Calculated properties

According to DFT-PBE, Al9Mn2Ba (C2/c) has a lattice constant a of 6.639 Å, a lattice constant b of 21.19 Å, a lattice constant c of 6.638 Å and a β of the conventional cell of 97.20 °. According to vdW-DF, CdSiO3 (cadmium metasilicate) (C2/m) (remark: doubtful: it includes the strain energy of another functional's geometry) has an energy of formation of -2.0 eV/atom. As measured, CdSiO3 (monoclinic, P21/c) has a formation enthalpy of -1189 kJ/mol (298 K). According to DFT-PBEsol, ZnPdTi2 (P4/mmm) has a volume of 15 Å³/atom. At the GFN1-xTB (tight binding) level, BN (boron nitride) (P6_3/mmc) ((0001) in-plane biaxial strain of +1%) shows an energy relative to the unstrained cell of 6.038 meV/atom and a mean in-plane stress, positive in tension of 10.28 GPa. According to optB86b-vdW, NiFe2 (Cmme) has an energy of formation of 0.0 eV/atom. According to DFT-r2SCAN, CuAl (Pm-3m) has a volume of 13 Å³/atom. In the lab, CuAl (C2/m) shows a volume of 14.03 Å³/atom (diffraction). At the DFT (LDA) level, VTiS4 (P-3m1) shows a calculated band gap of 0.0 eV. According to GFN1-xTB (tight binding), Mo3WS8 (Pmm2) (remark: doubtful: it relaxed to a cell whose proportions differ from the given one's by over 8%) has a hole mass (harmonic mean over directions) of 0.942 m_e, a shear modulus (Hill average) of 27.88 GPa, a Young's modulus (Hill average) of 71.73 GPa and a Poisson's ratio (Hill average) of 0.286. According to PET-OMAD-S (machine-learned potential), Al11Ta2Ti3 (P4mm) has an elastic constant C44 of 83.52 GPa, a Poisson's ratio (Hill average) of 0.230, a longitudinal speed of sound in a polycrystal of 6.297 km/s, a transverse speed of sound in a polycrystal of 3.728 km/s and an elastic Debye temperature of 492.1 K. According to DFT-PBEsol, YAlO3 (yttrium orthoaluminate) (R-3c) (ε = -3.6% along [0001], all other strain components zero) has a mean distance to the nearest neighbour of 1.939 Å, a shortest distance from Al to its first shell of neighbours of 1.868 Å and a longest distance from Al to its first shell of neighbours of 1.868 Å. According to DFT-r2SCAN, Nb3HfO8 (Immm) (at p = 3 GPa) has a lattice constant a of 6.033 Å, a lattice constant b of 6.788 Å, a lattice constant c of 6.938 Å, a density of 6.841 g/cm³, a mean distance to the nearest neighbour of 2.013 Å and a shortest distance from Hf to its first shell of neighbours of 2.081 Å. At the DFT-PBEsol level, Pd2GeSi (C222) shows a density of states within about 0.2 eV of the Fermi level of 0.363 states/eV per atom and a mean Fermi velocity of 5.178 10⁵ m/s. According to DFT-PBEsol, Hg8S7Se (P3m1) has a volume of 26 Å³/atom. According to DFT-r2SCAN, Cu2Se (cuprous selenide) (Pn-3m) (at p = 3 GPa) (remark: doubtful) has a hole mass (harmonic mean over directions) of 0.674 m_e. Experimentally, Cu2Se (phase not stated) at ambient pressure has a hole mass of 0.5 m_e (300 K, approximate). According to revPBE, Li3Na3Sb2 (P3m1) (with the lattice vectors of Na3Li3As2) has a hole mass (harmonic mean over directions) of 0.416 m_e. At the PET-OMAD-S (machine-learned potential) level, β-TaNO (P2_1/c) (uniaxial strain ε = -1.2% along [001]) shows an energy relative to the unstrained cell of 1.981 meV/atom and a uniaxial stress, positive in tension of -4.878 GPa. According to DFT (LDA), AgCoFeCr (F-43m) has a net moment of 1.2 μB/atom. At the rev-vdW-DF2 level, TaMo3S4Se4 (P3m1) (-2% biaxial strain in the (0001) plane) shows a lattice constant a of 3.205 Å, a lattice constant c of 25.48 Å, a density of 6.689 g/cm³, a mean distance to the nearest neighbour of 2.481 Å, a shortest distance from Ta to its first shell of neighbours of 2.565 Å and a longest distance from Ta to its first shell of neighbours of 2.567 Å. According to GLLB-SC, BiNbLi2O6 (R-3) (uniaxial strain ε = -0.75% along [0001]) has a calculated band gap of 3.1 eV. At the DFT-PBEsol level, Al5AgMoW (P4/mmm) ((100) in-plane biaxial strain of +2.4%) shows a density of states within about 0.2 eV of the Fermi level of 0.221 states/eV per atom. At the MS2 level, FeB (iron monoboride) (Pnma) (uniaxial strain ε = -3% along [100]) shows a net moment of 0.6 μB/atom. Experimentally, unstrained FeB (Pnma) has a saturation moment per atom of 0.56 μB (extrapolated to 0 K). At the DFT-PBE level, AuSbSSe (Amm2) (at 1 GPa) shows a density of states within about 0.2 eV of the Fermi level of 0.234 states/eV per atom and a mean Fermi velocity of 8.328 10⁵ m/s. At the PET-OMat-S (machine-learned potential) level, Ga3Sc4N7 (Cm) shows a volume of 11 Å³/atom. According to DFT (LDA), ScAlO3 (C2/m) has a calculated smallest direct gap of 3.995 eV. According to DFT-PBE, AlInO3 (P6_3/mmc) has a density of 5.616 g/cm³, a mean distance to the nearest neighbour of 1.956 Å, a lattice constant a of 3.284 Å, a lattice constant c of 12.02 Å and a mean distance from the In site to its 6 nearest neighbours of 2.195 Å. At the TASK level, CoGa2O4 (Fd-3m) (+2% uniaxial strain along [110]) shows a largest spin moment on one atom of 2.634 μB. At the PBE+D3(BJ) level, GaIn3Se3S (P3m1) ((0001) in-plane biaxial strain of -1.6%) shows a volume of 27 Å³/atom. According to DFT-PBE, CuBi (P63/mmc) (+3.6% uniaxial strain along [1-100], other dimensions held) has a density of states within about 0.2 eV of the Fermi level of 0.438 states/eV per atom, a mean Fermi velocity of 8.095 10⁵ m/s, an energy relative to the unstrained cell of 8.206 meV/atom and a uniaxial stress, positive in tension of 3.307 GPa. According to DFT-PBE, TiRbOSe (Pmm2) has a lattice constant a of 3.579 Å, a lattice constant b of 4.360 Å, a lattice constant c of 6.629 Å, a density of 3.664 g/cm³ and a mean distance to the nearest neighbour of 2.309 Å. At the DFT (LDA) level, SnAuCdLi (F-43m) shows a volume of 18 Å³/atom. At the DFT (LDA) level, PbSiPAs (R3m) shows a mean Fermi velocity of 10.05 10⁵ m/s. At the MEAM (force field) level, Y (R-3m) (at 6 GPa) shows an enthalpy relative to the hcp structure of 17.63 meV/atom.